pyrite-type SnN2, H_i (q = 0) defect, 24-atom simulation cell by r2SCAN -> maximum atomic displacement in the host lattice 0.392 angstrom
CrCo5Al4 (P4/mmm) by PET-OMat-S (machine-learned potential) -> Voigt–Reuss–Hill shear modulus 105.2 GPa, modulus of elasticity (Hill average) 264.6 GPa, C11 278.1 GPa, C12 136.5 GPa, C13 136.5 GPa, C33 265.3 GPa
Pb1 Se2 Sr1 (R-3m, No. 166), (11-20) face, 8.7-Å-thick slab by MS0 -> IP 4.44 eV
tetragonal InTe (I4/mcm) by HSE06 -> volume per atom 33.0 A^3/atom; vs experimental value: InTe (Fm-3m): volume = 29.22 Å³/atom (diffraction)
Eu1 Fe2 Si2 (I4/mmm, No. 139), (101) face, 7.3-Å-thick slab by PBEsol -> density of states within about 0.2 eV of the Fermi energy 1.491 states/eV per atom, spin polarization near the Fermi level 45.31 %, largest atomic spin magnetic moment 6.580 Bohr magnetons
CsH2N (P1), C substituting for N, 1 in 8 by TASK -> total magnetic moment per cell 0.998 Bohr magnetons, largest atomic spin magnetic moment 0.452 Bohr magnetons
Ga1 In2 P2 Sb1 (I-4m2, No. 119), (100) face, 10.5-Å-thick slab by LDA -> IP 4.69 eV
Ag2 Sr1 Te2 (P-3m1, No. 164), (10-11) face, 14.2-Å-thick slab by N12 -> IP 4.04 eV
C2 Mo1 Ta1 V1 (R3m, No. 160) by r2SCAN -> density of states within about 0.4 eV of the Fermi energy 0.577 states/eV per atom
Co1 Ni1 Ti1 Zn1 (F-43m, No. 216), (110) face, 6.1-Å-thick slab by HSE06 (remark: doubtful: it includes the strain energy of another functional's geometry) -> surface energy 2.08 J m-2
Ti2W5 (Fmmm), Zr substituting for Ti, 12.5% Zr by vdW-DF-C09 -> density of states within about 0.4 eV of the Fermi energy 0.845 states/eV per atom
In4 P1 Sb3 (R3m, No. 160) by PET-OMAD-S (machine-learned potential) -> C44 18.62 GPa, Poisson's ratio (Hill) 0.302, empirically predicted hardness HV 3.111 GPa, polycrystalline longitudinal sound velocity 3.628 km s⁻¹, transverse elastic wave velocity in the polycrystal 1.931 km s⁻¹, Debye temperature from elastic constants 202.0 K
C3 Mo2 W4 (Cm, No. 8), (010) face, 18.0-Å-thick slab by r2SCAN -> surface energy 3.21 J m-2
orthorhombic perovskite YInO3, (001) face, 5.5-Å-thick slab by SG4 -> conduction band minimum below the vacuum level 3.68 eV
Cd5 S1 Se2 Te2 (Cm, No. 8) by PBEsol -> volume per atom 29.6 A^3/atom
chalcopyrite BeGeN2 by r2SCAN+SOC -> hole effective mass mh* harmonically averaged over directions 0.554 m_0
C1 Hf2 N2 Nb2 (Imm2, No. 44) by r2SCAN -> E_f -1.20 eV/atom
YSc3Al4N8 (Cm), neutral O interstitial, 48-atom cell, from the pure elements by r2SCAN+D3(BJ) -> E_form -0.69 eV
TiVW (P4/nmm), (100) surface, 10.8 Å film by HSE06 -> theoretical Eg 0.00 eV
full-Heusler TiPd2Sn, (110) face, 4.5-Å-thick slab by PBEsol -> density of states within about 0.2 eV of the Fermi energy 1.166 states/eV per atom
Al1 In3 N7 Sc3 (R3m, No. 160), Hf_Sc defect (site 1 of 3), site fraction 1/9 by r2SCAN -> theoretical maximum gap around the Fermi energy 1.365 eV, theoretical E_LUMO − E_HOMO 0.000 eV
Ca5 Mg4 Y1 (P4/mmm, No. 123), (101) face, 7.6-Å-thick slab by PBEsol -> theoretical Eg 0.00 eV
Cu1 Mg3 Y2 (P6_3/mmc, No. 194), (10-10) face, 5.1-Å-thick slab by PBEsol -> surface energy 0.99 J m-2
Cd3 Mg3 S2 Se4 (P3m1, No. 156), Al_Cd defect (next to 3 S and 1 Se), site fraction 1/12 by PET-OMat-S (machine-learned potential) -> substitution energy E_sub -0.01 eV